Calculated properties

At the LDA level, rhombohedral PbSnAlLiO6 (R3, rhombohedral) (remark: doubtful: it includes the strain energy of another functional's geometry) shows a formation energy of -2.13 eV per atom.
At the PBEsol level, orthorhombic CuPtSr2P2 (Amm2, orthorhombic) shows a highest zone-centre vibration of the computed cell of 343.1 cm⁻¹.
According to SCAN+rVV10, rhombohedral FeBiO3 (ε_biax = -2% in the (0001) plane) has a volume of 11.9 Å³ per atom. Measurements on unstrained FeBiO3 (R3c) find a volume of 12.36 Å³/atom (296 K, diffraction).
According to BEEF-vdW, BiGaO2S (P4mm) has a volume of 16.9 Å³ per atom.
At the HSE06 level, RbCdSbBr3Cl3 (P1) (-1.6% uniaxial strain along [100]) shows a calculated smallest direct gap of 3.971 eV.
At the HSE06 level, Hf3TiCN3 (Amm2) shows a density of states within about 0.2 eV of the Fermi level of 0.264 states/eV per atom.
At the BEEF-vdW level, beta-cristobalite SiO2 (I-42d, tetragonal) (ε_biax = +1.6% in the (001) plane) shows an energy relative to the unstrained cell of 0.650 meV/atom and a mean in-plane stress, positive in tension of 0.727 GPa.
At the N12-SX level, rhombohedral MgGeN2 (R3m, rhombohedral) shows a calculated smallest direct gap of 1.699 eV. In experiments on MgGeN2 (Pna21), the band gap is 4.28 eV (film, optical transmittance).
According to r2SCAN, In3GaN2As2 (Cmm2) has a transverse speed of sound in a polycrystal of 2.490 km/s and an elastic Debye temperature of 305.8 K.
At the AM05 level, monoclinic Co3KCs2Se6 (C2/m, monoclinic) (ε_biax = +2.4% in the (100) plane) shows a calculated band gap of 0.41 eV.
According to BLYP+U, wolframite-type WNiO4 (ε_biax = -3% in the (100) plane) (remark: not the ground state) has a net magnetic moment of 0.33 μB per atom.
At the optB86b-vdW level, orthorhombic CoSi (Pnma, orthorhombic) (-0.5% [010] uniaxial strain) shows a density of states within about 0.2 eV of the Fermi level of 0.594 states/eV per atom.